Simulation summary

Cd2SSe (No. 166), -1.6% isotropic strain within the (0001) plane
functional: PBE
cell volume per atom: 21.8 Å³ per atom

In4N3As (No. 38), +2% isotropic strain within the (010) plane
functional: GFN1-xTB (tight binding)
cell volume per atom: 19.8 Å³ per atom

TiZrHfN3 (No. 156)
functional: optB88-vdW
density of electronic states g(E) within roughly 0.2 eV on either side of the Fermi level: 0.354 states/eV per atom

TiCrAlC (P3m1), at 2 GPa
functional: SevenNet-l3i5 (machine-learned potential)
cell volume per atom: 12.3 Å³ per atom

ZrHfSe4 (No. 11)
functional: PBE
CBM effective mass: 0.34 mₑ

Pt4GeSi3 (No. 6)
functional: PBEsol
formation energy per atom: -0.68 eV atom⁻¹

AlCuAgCo (No. 119), under biaxial strain of +2% in the (001) plane, other dimensions fixed
functional: PBEsol
nearest-neighbor distance averaged over all atoms: 2.639 Å
shortest Ag–neighbor distance in the first coordination shell: 2.639 Å
maximum first-shell Ag–neighbour separation r_max: 2.695 Å

rock-salt ScN (No. 225)
functional: PBEsol
bulk elastic modulus: 216 GPa
experiment: bulk modulus = 221 GPa (powder, synchrotron XRD in a diamond anvil cell to 53.9 GPa)

L10 NiFe (P4/mmm), at 5 GPa
functional: PBEsol
relative volume change: -2.213 %

hexagonal close-packed Lu
functional: PBEsol
cell volume per atom: 27.5 Å³ per atom
experiment: volume = 29.69 Å³/atom (diffraction)

Ni3Pd3FeMn (No. 38), uniaxial strain ∥ [010]: -0.75%
functional: PBE
cell volume per atom: 13.1 Å³ per atom

SnHfCa2O6 (No. 225), cell parameters taken from Sr2HfSnO6
functional: LDA
calculated bandgap: 3.15 eV

BiCdO2Cl (No. 11), uniaxial strain ∥ [001]: +1%
functional: PBE+D3(BJ)
cell volume per atom: 19.1 Å³ per atom
experiment: unstrained BiCdO2Cl (P21/m): volume = 18.65 Å³/atom (293 K, diffraction)

zinc-blende GaAs
functional: GFN1-xTB (tight binding)
cell volume per atom: 24.1 Å³ per atom
experiment: volume = 22.59 Å³/atom (diffraction)

AlCe3 (No. 194)
functional: PBE
formation energy per atom: -0.16 eV atom⁻¹
experiment: formation enthalpy = -108 kJ/mol, or -0.2798 eV/atom (powder, 300 K, direct isoperibol calorimetry)

Bi3SbTe6 (Pm), +3% biaxial strain in the (001) plane, other dimensions held
functional: PBE+D3(BJ)
energy relative to the unstrained structure: 16.25 meV per atom
direction-averaged in-plane stress σ_ip (positive for tension): 2.446 GPa

AlIn2GaO6 (R3)
functional: PBE
arithmetic mean of the Voigt and Reuss shear moduli: 76.18 GPa
Young's modulus (Voigt–Reuss–Hill average): 200.0 GPa
stiffness matrix element C11: 313.4 GPa
stiffness matrix element C12: 153.2 GPa
stiffness matrix element C13: 106.6 GPa

WZrYbO6 (No. 99)
functional: PET-OMat-S (machine-learned potential)
cell volume per atom: 14.2 Å³ per atom

Be4La2YScO10 (P1)
functional: HSE06
calculated E_g^dir: 6.049 eV

GeSn3O4, ultrathin sheet
functional: PBE
ionisation energy: 5.27 eV

ZrNbBa2O6 (No. 123), +2.25% shear deformation between [110] and [001]
functional: PET-MAD-S 1.6 (machine-learned potential)
energy relative to the unstrained structure: 2.016 meV per atom
τ: 1.984 GPa

ZrHfN2I2, ultrathin sheet
functional: LDA
length of lattice vector a: 3.652 Å
nearest-neighbor distance averaged over all atoms: 2.425 Å
thickness between the outermost atoms: 6.852 Å

PbMn (No. 221)
functional: PET-OMat-S (machine-learned potential)
remark: without LO-TO splitting
highest phonon wavenumber at q = 0 (without LO–TO splitting): 110 1/cm

FeCoB2 (I-4m2)
functional: PBE
length of lattice vector a: 2.943 Å
c-axis lattice parameter: 14.68 Å
D_calc: 7.125 g/cc
nearest-neighbor distance averaged over all atoms: 1.954 Å
shortest B–neighbor distance in the first coordination shell: 1.797 Å
maximum first-shell B–neighbour separation r_max: 1.797 Å